Simulation summary

| Formula | Space group | Case | Functional | Remark | Result | measured |
|---|---|---|---|---|---|---|
| Al6PdSc2 | No. 164 | fixed Y2PdAl6 cell | PBEsol | - | mean density of states in a window of roughly ±0.2 eV centred on E_F 0.515 states/eV per atom | - |
| SnZnCa | No. 194 | - | optB88-vdW | - | mean density of states in a window of roughly ±0.2 eV centred on E_F 0.202 states/eV per atom | - |
| IrMoTa2 | No. 225 | - | HSE06 | - | mean density of states in a window of roughly ±0.2 eV centred on E_F 0.511 states/eV per atom; average electron speed at the Fermi level 4.911 10⁵ m/s | - |
| FeNb2 | No. 140 | - | PBEsol | - | mean density of states in a window of roughly ±0.2 eV centred on E_F 1.099 states/eV per atom; arithmetic mean of the Voigt and Reuss shear moduli 56.46 GPa; VRH-averaged elastic modulus E 155.6 GPa; C11 290.4 GPa; C12 192.7 GPa; C13 160.3 GPa | - |
| AlRuW | No. 151 | fixed WCuAl cell | HISS+SOC | - | mean density of states in a window of roughly ±0.2 eV centred on E_F 0.451 states/eV per atom | - |
| IrO2 | No. 136 | +3% [001] uniaxial strain, lateral dimensions fixed | r²SCAN | - | mean density of states in a window of roughly ±0.2 eV centred on E_F 0.494 states/eV per atom; intraband plasma frequency ω_p (isotropic average) 3.796 eV; in-plane Drude plasma frequency 4.070 eV; Drude plasma energy ħω_p along the c axis 3.178 eV; directionally averaged resistivity–mean free path product 12.20 10⁻¹⁶ Ω m²; ρλ perpendicular to the c-axis 11.04 10⁻¹⁶ Ω m² | - |
| Al5Zn3 | No. 65 | - | HSE06 | - | mean density of states in a window of roughly ±0.2 eV centred on E_F 0.286 states/eV per atom | - |
| AlGa4N4Sb | No. 160 | - | PBEsol | - | mean density of states in a window of roughly ±0.2 eV centred on E_F 0.112 states/eV per atom | - |
| Fe2Na2OS2 | No. 139 | - | WC | - | mean density of states in a window of roughly ±0.2 eV centred on E_F 0.550 states/eV per atom; spin polarization around the Fermi energy -55.70 %; largest on-site spin moment 3.433 μ_B | - |
| Al2MgSi2 | No. 164 | - | WC | - | mean density of states in a window of roughly ±0.2 eV centred on E_F 0.186 states/eV per atom | - |
| In3Pd2Ni | No. 164 | fixed Pd2PtIn3 cell | PBEsol | - | mean density of states in a window of roughly ±0.2 eV centred on E_F 0.425 states/eV per atom | - |
| Zn2Pt3La | No. 191 | - | HSE06 | - | mean density of states in a window of roughly ±0.2 eV centred on E_F 0.261 states/eV per atom | - |
| BaSbAs | No. 38 | pressurized to 1.5 GPa | LDA | doubtful | mean density of states in a window of roughly ±0.2 eV centred on E_F 0.303 states/eV per atom | - |
| La2CCl | No. 166 | - | AM05 | - | mean density of states in a window of roughly ±0.2 eV centred on E_F 0.396 states/eV per atom; average electron speed at the Fermi level 4.833 10⁵ m/s | - |
| CsCl-type PdLi | - | (111) biaxial strain, ε = +3% | MS-B86bl | - | mean density of states in a window of roughly ±0.2 eV centred on E_F 0.378 states/eV per atom; average electron speed at the Fermi level 7.336 10⁵ m/s; strain energy E_s 11.34 meV per atom; mean in-plane stress σ_∥ (positive = tensile) 4.902 GPa | - |
| MoTa2N3 | No. 155 | +2% [0001] uniaxial strain, lateral dimensions fixed | r²SCAN | - | mean density of states in a window of roughly ±0.2 eV centred on E_F 0.398 states/eV per atom; strain energy E_s 9.946 meV per atom; uniaxial normal stress (compression negative) 14.90 GPa | - |
| CoB | No. 194 | fixed IrB cell | MS-PBEl | doubtful | mean density of states in a window of roughly ±0.2 eV centred on E_F 0.355 states/eV per atom; average electron speed at the Fermi level 2.620 10⁵ m/s; largest on-site spin moment 0.005 μ_B | - |
| Ta4CN3 | Pmm2 | - | LAK | - | mean density of states in a window of roughly ±0.2 eV centred on E_F 0.429 states/eV per atom | - |
| WTiPd4 | P4/mmm | - | PBEsol | - | mean density of states in a window of roughly ±0.2 eV centred on E_F 0.828 states/eV per atom; arithmetic mean of the Voigt and Reuss shear moduli 82.19 GPa; VRH-averaged elastic modulus E 218.1 GPa; C11 338.7 GPa; C12 119.6 GPa; C13 167.2 GPa | - |
| NiTiSi4 | No. 123 | +1.6% biaxial (100) strain at constant perpendicular cell length | LDA | - | mean density of states in a window of roughly ±0.2 eV centred on E_F 0.381 states/eV per atom | - |
| B20 NiSi | No. 198 | uniaxial [001] strain of +2.4% | AM05 | - | mean density of states in a window of roughly ±0.2 eV centred on E_F 0.317 states/eV per atom; strain energy E_s 2.091 meV per atom; uniaxial normal stress (compression negative) 2.033 GPa | - |
| AlMn2B2 MAB phase | No. 65 | (001) biaxial strain, ε = +2% | r²SCAN | - | mean density of states in a window of roughly ±0.2 eV centred on E_F 0.345 states/eV per atom; spin polarization around the Fermi energy 42.37 %; largest on-site spin moment 0.582 μ_B; strain energy E_s 12.22 meV per atom; mean in-plane stress σ_∥ (positive = tensile) 10.41 GPa | unstrained AlMn2B2 (Cmmm): ordered moment = 0.71 μB (for Mn, 1.6 K, neutron powder diffraction) |
| AuYC2 | No. 38 | fixed YRhC2 cell | PBEsol | - | mean density of states in a window of roughly ±0.2 eV centred on E_F 0.237 states/eV per atom; average electron speed at the Fermi level 5.160 10⁵ m/s; intraband plasma frequency ω_p (isotropic average) 3.836 eV; directionally averaged resistivity–mean free path product 19.70 10⁻¹⁶ Ω m² | - |
| rock-salt ZrN | No. 225 | - | r²SCAN | - | mean density of states in a window of roughly ±0.2 eV centred on E_F 0.323 states/eV per atom; average electron speed at the Fermi level 10.47 10⁵ m/s | - |
| La2PTe | P4/mmm | - | SCAN | - | mean density of states in a window of roughly ±0.2 eV centred on E_F 0.375 states/eV per atom; average electron speed at the Fermi level 6.981 10⁵ m/s | - |
| Ag3AuSe2 | R32 | - | optB86b-vdW | - | mean density of states in a window of roughly ±0.2 eV centred on E_F 0.067 states/eV per atom | - |
| Ga4Mg | No. 87 | - | r²SCAN | - | mean density of states in a window of roughly ±0.2 eV centred on E_F 0.399 states/eV per atom; intraband plasma frequency ω_p (isotropic average) 9.623 eV; in-plane Drude plasma frequency 9.446 eV; Drude plasma energy ħω_p along the c axis 9.968 eV; directionally averaged resistivity–mean free path product 7.365 10⁻¹⁶ Ω m²; ρλ perpendicular to the c-axis 7.449 10⁻¹⁶ Ω m² | - |
| orthorhombic OsB2 | - | (001) biaxial strain, ε = -2% | rev-vdW-DF2 | - | mean density of states in a window of roughly ±0.2 eV centred on E_F 0.196 states/eV per atom | - |
| AgMo3 | No. 223 | - | LDA (VWN) | - | mean density of states in a window of roughly ±0.2 eV centred on E_F 0.724 states/eV per atom | - |
| Au3Pt2 | No. 166 | (0001) biaxial strain, ε = +1% | OFR2 | - | mean density of states in a window of roughly ±0.2 eV centred on E_F 0.463 states/eV per atom; strain energy E_s 2.760 meV per atom; mean in-plane stress σ_∥ (positive = tensile) 2.458 GPa | - |
| PdLa2Mg2 | No. 139 | (001) biaxial strain, ε = +3% | BEEF-vdW | doubtful | mean density of states in a window of roughly ±0.2 eV centred on E_F 0.996 states/eV per atom | - |
| Nb4Se3S | P-6m2 | at 15 GPa | v2-sregTM | doubtful: the average over energy may be far from the value at the Fermi level itself, and can even change the other way | mean density of states in a window of roughly ±0.2 eV centred on E_F 0.495 states/eV per atom | - |